## LaMn3Ge2(10-10) (space group P6_3/mmc, No. 194), 10.5 Å slab
DFT (PBEsol) results
remark: doubtful
surface energy: 1.87 J/m2

## Ba2CaRuO6 (space group Fm-3m)
SevenNet-0 (machine-learned potential) results
remark: not the ground state
formation energy: -2.23 eV/atom

## Cu2HgI4 (space group P-42m, No. 111), sulfur on the iodine site, 1 in every 16 substituted
DFT (r2SCAN) results
substitution energy: 0.65 eV

## Ti3FeAl3Si2 (space group P-62m)
DFT-LDA results
density of states within about 0.4 eV of the Fermi level: 0.753 states/eV per atom

## CsAgC2 (space group P4_2/mmc, No. 131)
DFT (r2SCAN) results
lattice constant a: 5.276 Å
lattice constant c: 8.697 Å
experiment: a = 5.247 Å

## CaIrSn (space group P31m, No. 157), neutral vacant tin site, 27-atom supercell
AM05 results
density of states within about 0.4 eV of the Fermi level: 0.475 states/eV per atom

## Cu2HgGeS3Te (space group Cm, No. 8), antimony on the tellurium site, 1 in every 4 substituted
DFT-LDA results
remark: doubtful
net spin moment of the cell: 0.224 μB
largest spin moment on one atom: 0.075 μB

## LiAlTe2 (space group I-42d), (110) surface, 20.2 Å film
DFT (PBEsol) results
computed smallest direct gap: 2.196 eV